According to r²SCAN, the (110) surface of K2NaAlF6 (space group Fm-3m) (5.7 Å film) has a CBM depth below vacuum of 1.41 eV. According to r²SCAN, Cs$_2$CoNiCl$_6$ (space group P-3m1, #164) has a highest spin magnetic moment among all atomic sites of 2.598 μB and a mixing energy relative to CsNiCl$_3$ and CsCoCl$_3$ in the P63/mmc structure of -5.016 meV per atom. According to rev-vdW-DF2, the (001) surface plane of elemental silver (Ag) (thickness t = 18.2 Å) has a N(E) within ~0.2 eV of E$_F$ of 0.259 states/eV per atom. According to SevenNet-0+D3(BJ) (machine-learned potential), a neutral hydrogen interstitial defect in zinc-blende cadmium(II) oxide (32-site supercell, μ_O at the O-rich limit) has a defect formation energy of -0.55 eV. At the revTPSS level, a tin dopant on an indium site in tetragonal thallium indium diselenide (substitution level 1/8) (remark: doubtful: it includes the strain energy of another functional's geometry) shows an energy of substitution of 0.87 eV. According to r²SCAN, Mo$_2$S$_2$SeTe (space group P3m1, #156) has a calculated energy gap between occupied and unoccupied states of 0.000 eV. According to GGA-PBEsol, a (001)-oriented baddeleyite titania surface (thickness t = 4.9 Å) has a VBM depth below vacuum of 7.49 eV. Experimentally, TiO2 (P42/mnm) has an ionisation energy of 7.57 eV (single crystal, (001) face, UPS work function plus XPS valence-band edge). According to GGA-PBEsol, NbAl (space group Cmmm, #65) has a N(E) within ~0.4 eV of E$_F$ of 0.544 states/eV per atom. At the GGA-PBEsol level, a (11-20)-oriented Cd$_2$Zn$_3$S$_3$Te$_2$ surface (space group R3m, #160) (thickness t = 6.1 Å) shows a VBM depth below vacuum of 5.62 eV. According to PBE+D3(BJ), CuInAl (space group Amm2, #38) has a N(E) within ~0.4 eV of E$_F$ of 0.345 states/eV per atom. At the HSE06@PBE level, ordered Cd$_{0.5}$Hg$_{0.5}$S (space group P3m1, #156) shows a calculated electronic band gap of 1.03 eV. At the GGA-PBEsol level, a (001)-oriented monoclinic nickel(II) tungstate surface (thickness t = 7.4 Å) shows a surface energy γ of 1.40 J m-2. According to PW91, a (111)-oriented AuBi$_2$ surface (space group Fm-3m, #225) (thickness t = 4.1 Å) has a N(E) within ~0.2 eV of E$_F$ of 0.626 states/eV per atom. At the revPBE level, CaY$_2$Te$_2$Se$_2$ (space group P2/m, #10) (remark: doubtful: it includes the strain energy of another functional's geometry) shows a mixing energy relative to CaY$_2$Te$_4$ and CaY$_2$Se$_4$ in the P2/m structure of 4.707 meV per atom. According to MACE-MPA-0+D3(BJ) (machine-learned potential), a sheet of CaMg$_2$I$_6$ (space group C2/m, #12) (number of layers: 1) has a heat of formation of -1.53 eV atom⁻¹. According to GGA-PBEsol, a neutral silver vacancy (site 3 of 6) in Ag$_{10}$SbPS$_8$ (space group Cm, #8) (40-site supercell) has a calculated widest DOS gap near the Fermi level E$_F$ of 0.823 eV and a calculated energy gap between occupied and unoccupied states of 0.000 eV. According to r²SCAN+rVV10, a sheet of Sn$_3$SSe$_5$ (space group Cm, #8) (number of layers: 1) (remark: doubtful: it includes the strain energy of another functional's geometry) has a heat of formation of -0.39 eV atom⁻¹. At the GGA-PBE level, rock-salt lithium chloride shows a mean atomic volume of 17.0 Å³/atom. When it is measured, the volume is 17.00 Å³/atom (diffraction). At the PET-OMat-S (machine-learned potential) level, PbCdSeTe (space group R3m, #160) shows a polycrystalline shear modulus in the Voigt-Reuss-Hill approximation of 15.28 GPa, a Young's modulus (Voigt–Reuss–Hill average) of 41.22 GPa, an elastic constant C$_{11}$ of 67.41 GPa, an elastic constant C$_{12}$ of 36.29 GPa, an elastic constant C$_{13}$ of 34.93 GPa and an elastic constant C$_{33}$ of 61.80 GPa. At the LAK level, TiRuO$_3$ (space group R3c, #161) shows a hole effective mass m$_h$* harmonically averaged over directions of 1.079 mₑ. According to GGA-PBEsol, a (0001) film of tantalum disilicide (TaSi$_2$) (~11 Å thick) has a N(E) within ~0.2 eV of E$_F$ of 0.733 states/eV per atom. According to HSE06@PBE, the (010) surface of In3AlGa2P3As3 (space group Cm) (12.2 Å film) has a VBM depth below vacuum of 5.38 eV. At the GGA-PBEsol level, ScGa$_2$AlO$_6$ (space group R3, #146) shows a cell parameter a of 5.025 Å and a unit-cell parameter c of 13.60 Å. At the LDA level, a neutral nitrogen vacancy in TiHf$_3$C$_3$N (space group R3m, #160) (32-site supercell) shows a N(E) within ~0.4 eV of E$_F$ of 0.187 states/eV per atom.